r2SCAN+rVV10 gives a Fe-on-Pt substitution (Fe(Pt)) in ZrPtIn₅ (No. 123) (sublattice concentration 1/4) a substitution energy of 1.8 eV. DFT (PBEsol) predicts that a neutral Pt-on-Ca antisite in Ca2PtO4 (Pbam) (28-atom cell, from the pure elements) has an E_f of 6.5 eV. DFT (PBEsol) predicts that Hg substituting for Zn in Sc6ZnIn (P4/mmm) (1 in 4) has a density of states N(E) averaged over approximately EF ± 0.4 eV of 1.380 states/eV per atom. HSE12s predicts that a (112̄0)-oriented MgIr₂Zn₆ surface (No. 166) (film thickness 14.6 Å) has a density of states N(E) averaged over approximately EF ± 0.2 eV of 0.257 states/eV per atom. DFT (PBEsol) gives a neutral B interstitial in BaB6 (Pm-3m) (28-atom cell, B-rich) an E_f of 3.6 eV. DFT (PBEsol) predicts that Hg substituting for Al in ZrAgAl (P63/mmc) (1 in 12) has a substitution energy of 0.4 eV. DFT (r2SCAN) gives BaNi₄O₈ (No. 166) (remark: doubtful: the cell's symmetry or starting geometry may have kept it from a lower structure) a density of states N(E) averaged over approximately EF ± 0.4 eV of 0.388 states/eV per atom, a spin polarization around the Fermi energy of 13.75 % and a largest atomic spin magnetic moment of 1.649 μB. r2SCAN+SOC gives the (100) surface of Pd5Sn (C2/m) (12.4 Å film) an E_vac − EF of 4.6 eV. DFT (PBEsol) predicts that a B-on-Al substitution (B(Al)) (site 3 of 3) in In₂Ga₂Al₃N₇ (No. 8) (sublattice concentration 1/6) has a substitution energy of 2.4 eV. DFT (PBEsol) gives Sc substituting for Ti (site 1 of 2) in Ti4MoC5 (R-3m) (1 in 16) a substitution energy of 1.1 eV. hybrid DFT (HSE06) gives a (112̄0)-oriented Y₄PdCu₂Zn surface (No. 166) (film thickness 9.8 Å) a calculated electronic band gap of 0.0 eV. B3LYP predicts that RbZn₄As₃ (No. 123) has a calculated largest energy gap near the Fermi level of 1.015 eV and a calculated HOMO-LUMO energy gap ΔEHL of 1.015 eV. Experimentally, RbZn4As3 (P4/mmm) has a band gap of 0.58 eV (polycrystal, Arrhenius fit of intrinsic resistivity above 595 K). DFT (PBEsol) predicts that Cr₂WMoN₄ (No. 187) has an a of 2.793 Å, a c lattice constant of 10.65 Å, a ρ of 10.15 g/cc, an average nearest-neighbor distance of 2.071 Å and a minimum distance between any two atoms of 2.039 Å. PET-OMAD-S+D3(BJ) (machine-learned potential) gives a sheet of GaSe (No. 12) (N = 2 layers) a cleavage energy of 0.5 J/m2. HSEsol gives a neutral Zn vacancy defect (v(Zn)) in Zn₂Ga (No. 139) (27-atom supercell) (remark: doubtful) a density of states N(E) averaged over approximately EF ± 0.4 eV of 0.226 states/eV per atom. DFT (PBEsol) gives a (1 1 0)-oriented Ru₃PtGeSi₃ surface (No. 99) (film thickness 10.6 Å) an E_vac − EF of 4.9 eV. r2SCAN+D3(BJ) predicts that a vanadium-on-Ti substitution in TiSe₂O₆ (No. 146) (sublattice concentration 1/4) has a net μ_spin per cell of 1 μB and a largest atomic spin magnetic moment of 0.892 μB. WC gives a (1 1 0)-oriented B2 KF surface (film thickness 9.0 Å) a surface formation energy of 0.4 J/m2. PET-OMAD-S (machine-learned potential) gives MgRh₂ (No. 194) (remark: without LO-TO splitting) a top zone-centre optical mode of 330 cm⁻¹. DFT (PBEsol) predicts that Mo₂WPt₆Cu₃ (No. 65) has an enthalpy of formation of -0.3 eV atom⁻¹. hybrid DFT (HSE06) predicts that Zr2PtPdGa2 (P-6m2) (remark: doubtful: it includes the strain energy of another functional's geometry) has an enthalpy of formation of -1.0 eV atom⁻¹. HISS gives GaAlNAs (No. 31) (remark: doubtful) a calculated electronic band gap of 0.3 eV. DFT (PBEsol) gives a (101̄0)-oriented Ag₅Se surface (No. 189) (film thickness 17.5 Å) a surface formation energy of 0.8 J/m2. DFT (r2SCAN) predicts that BaMgCu (No. 189) has an average volume per atom of 29 Å³/atom. PET-OMAD-S (machine-learned potential) gives Ti₂Pt₆Cu₃Ag (No. 8) an enthalpy of formation of -0.5 eV atom⁻¹. hybrid DFT (HSE06) predicts that an Au-on-Rh substitution (Au(Rh)) in Zr₄RhCu₃ (No. 166) (sublattice concentration 1/4) has a substitution energy of 1.3 eV. DFT (r2SCAN) predicts that a Pd-on-Zn substitution (Pd(Zn)) in zinc-blende ZnS (sublattice concentration 1/16) has an a of 5.397 Å, an average nearest-neighbor distance at the 4-coordinate dopant site of 2.401 Å and a per-atom volume change ΔV/V0 of 0.466 %. hybrid DFT (HSE06) gives Ga₂GeTe (No. 122) an average volume per atom of 27 Å³/atom. DFT (r2SCAN) gives a Hg-on-Ga substitution (Hg(Ga)) in Fe₂NiGa (No. 139) (sublattice concentration 1/9) (remark: doubtful: it includes the strain energy of another functional's geometry) a substitution energy of 1.9 eV. SevenNet-0 (machine-learned potential) predicts that Cs₂SnHgBr₆ (No. 148) has an enthalpy of formation of -1.2 eV atom⁻¹. DFT (PBEsol) predicts that Fe substituting for V (site 1 of 2) in V5RuGa2 (P-4m2) (1 in 20) has a substitution energy of 0.1 eV. DFT (PBEsol) predicts that a neutral Hf interstitial (Hfᵢ) in Mg₃Hf₃Zr (No. 176) (28-atom cell, chemical potentials of the pure elements) has an E_f of 2.5 eV.